PtCs2Cl2Br2 (Pmm2) ((001) biaxial strain, ε = -2%) was studied in r2SCAN, where its static dielectric constant equals 5.
BaCuSnGe2 (I4mm) was studied in r2SCAN+SOC, where its volume equals 23 Å³/atom.
Within HSE03, AlK2LiCl6 (Fm-3m) is found to have a calculated band gap of 5.3 eV.
ordered Sc0.25In0.25Al0.5N (P-4m2) ((100) biaxial strain, ε = -1.2%) was studied in PBEsol, where its calculated band gap equals 1.9 eV.
Within CHGNet 0.3.0 (machine-learned potential), magnetite (Fe3O4) (Fd-3m) (at 15 GPa) is found to have a lowest optical phonon at the zone centre (negative if imaginary) of -917.9 cm⁻¹.
Within LAK, alpha-Pt2Si is found to have a density of states within about 0.2 eV of the Fermi level of 0.239 states/eV per atom and a mean Fermi velocity of 11.18 10⁵ m/s.
Within r2SCAN, ScK2CsP2O8 (P-3m1) (+1.2% uniaxial deformation along [11-20]) is found to have a static dielectric constant of 9.
Within r2SCAN, CdNaKS2 (P2/c) (keeping the KAgCdS2 lattice) is found to have a lowest optical phonon at the zone centre (negative if imaginary) of -82.05 cm⁻¹, a mean electronic relative permittivity of 4.051 and a long-wavelength refractive index (mean over directions) of 2.013.
AlB2-type TaB2 ((10-10) biaxial strain, ε = -1.2%) was studied in SCAN, where its volume equals 9 Å³/atom. In experiments on unstrained TaB2 (P6/mmm), the volume is 8.98 Å³/atom (diffraction).
TiWAl (I4mm) was studied in rev-vdW-DF2, where its calculated band gap equals 0.0 eV.
Within HSE06, L12 Al3Ti ((001) biaxial strain, ε = +0.5%) (remark: without LO-TO splitting) is found to have a highest zone-center phonon frequency of 352 cm-1.
Ag2Rh5 (I4/mmm) was studied in PBEsol, where its lowest optical phonon at the zone centre (negative if imaginary) equals 70.14 cm⁻¹.
Within HSE06, W2LaSi2C (P4/mmm) is found to have a volume of 16 Å³/atom.
elpasolite AlNaRb2F6 was studied in PBEsol, where its volume equals 14 Å³/atom.
MgTaRu2 (P4/mmm) was studied in WC, where its density of states within about 0.2 eV of the Fermi level equals 0.572 states/eV per atom and its mean Fermi velocity equals 4.599 10⁵ m/s.
ZrNbAlC (P-6m2) was studied in PBEsol, where its phonon-limited resistivity at 300 K equals 37 μΩ cm.
Within PBEsol, ZnMg2O3 (Immm) (+0.8% uniaxial deformation along [001]) is found to have an energy relative to the unstrained cell of 0.396 meV/atom and a uniaxial stress, positive in tension of 2.094 GPa.
Within PBEsol, PdMnFe6B4 (Amm2) is found to have a bulk modulus of 229 GPa.
Within r2SCAN, ZnLiCsO2 (I-4m2) is found to have a formation energy of -1.7 eV/atom.
Y4MoAl3 (I4/mmm) was studied in PBEsol, where its formation energy equals -0.2 eV/atom.
TiHf2CN (R3m) was studied in vdW-DF-cx (remark: doubtful: it includes the strain energy of another functional's geometry), where its formation energy equals -1.3 eV/atom.
Os2Mg2P (P4/mbm) was studied in PBEsol, where its elastic constant C33 equals 206.0 GPa, its elastic constant C44 equals 41.90 GPa, its Poisson's ratio (Hill average) equals 0.326, its longitudinal speed of sound in a polycrystal equals 5.005 km/s, its transverse speed of sound in a polycrystal equals 2.546 km/s and its elastic Debye temperature equals 337.4 K.
Within PET-OMat-S (machine-learned potential), GaTi4C2P (P-6m2) (remark: without LO-TO splitting) is found to have a highest zone-center phonon frequency of 596 cm-1.
Within PET-OMat-S (machine-learned potential), IrNb4 (I4/m) is found to have a formation energy of -0.2 eV/atom.
MoPd (Pmma) was studied in PBEsol (remark: without LO-TO splitting), where its highest zone-center phonon frequency equals 220 cm-1.
β-ZrSi was studied in PBEsol, where its volume equals 17 Å³/atom. Measurements on it find a volume of 17.49 Å³/atom (diffraction).
Within Stillinger-Weber (force field), ordered ZnS0.25Se0.5Te0.25 (P3m1) is found to have a volume of 24 Å³/atom.
NbAgRu (P63/mmc) (on the lattice of NbCuAg) was studied in PBEsol, where its lowest optical phonon at the zone centre (negative if imaginary) equals -68.44 cm⁻¹.
Ga2CaS2Te2 (C2) was studied in HSE06, where its mean electron effective mass equals 0.52 m_e.
Within revTPSS, Nb2TiN3 (Cm) is found to have a calculated band gap of 0.0 eV.
Within r2SCAN, Nb2CoSi2 (Immm) is found to have a volume of 14 Å³/atom.
zinc blende CdSe ((110) biaxial strain, ε = +1.2%) was studied in HSEsol, where its calculated smallest direct gap equals 1.246 eV. As measured, unstrained CdSe (zincblende, F-43m) has a band gap of 1.7 eV (300 K).